At the evGW0@r²SCAN level, SrAg2SnS3Se (P21) shows a calculated VBM–CBM gap of 1.10 eV.
At the PET-OMat-S (machine-learned potential) level, Nb2Mn3Al (Cmmm) shows a minimum optical phonon frequency ω_min at the Γ point (imaginary modes negative) of 130.5 cm^-1.
At the PBEsol level, Sc6WO12 (R-3) (+2% uniaxial strain along [1-100]) (remark: doubtful) shows an electron band mass of 4.04 m₀.
According to PBEsol0, Cu3AgGa2Al2Te8 (C2) (+1.6% biaxial strain parallel to (001), zero out-of-plane strain) has a calculated smallest valence-to-conduction band gap at the same k-point of 1.465 eV.
At the PBEsol level, CrRhAs (P-62m) (spins parallel) shows a lattice constant a of 6.395 Å, a c-axis lattice parameter of 3.677 Å, a D_calc of 8.792 g/cm^3 and a mean distance to the closest neighbouring atom of 2.488 Å. As measured, CrRhAs (P-62m) has a = 6.384, c = 3.718 Å (diffraction).
According to BEEF-vdW, ordered ZrSi1.5Ge0.5 (Amm2) (same cell size and shape as W2Si3Ge) has a N(E) within ~0.2 eV of EF of 0.531 states/eV per atom.
At the DD-RSH-CAM level, SrPb2Te3 (P-3m1) shows a calculated smallest valence-to-conduction band gap at the same k-point of 1.597 eV.
At the MACE-MPA-0 (machine-learned potential) level, Ta5Mo (Cmmm) shows a formation enthalpy of -0.06 eV per atom.
According to HSE06, YAlCO (R-3m) (remark: doubtful: it includes the strain energy of another functional's geometry) has a formation enthalpy of -1.81 eV per atom.
At the OFR2 level, Cr4ZrSe8 (P-3m1) (+2.25% biaxial strain in the (0001) plane, other dimensions held) shows a N(E) within ~0.4 eV of EF of 0.356 states/eV per atom, a spin polarisation of the electronic states near the Fermi level of 60.97 % and a maximum site-projected spin moment of 2.943 μ_B.
At the BEEF-vdW level, Y2TaCo2 (Immm) shows a N(E) within ~0.2 eV of EF of 0.952 states/eV per atom.
According to PBEsol, ScAg2InS4 (P2/m) has a transverse sound velocity vt of the polycrystalline aggregate of 1.523 km/s and a Debye temperature ΘD from the average sound velocity of 180.7 K.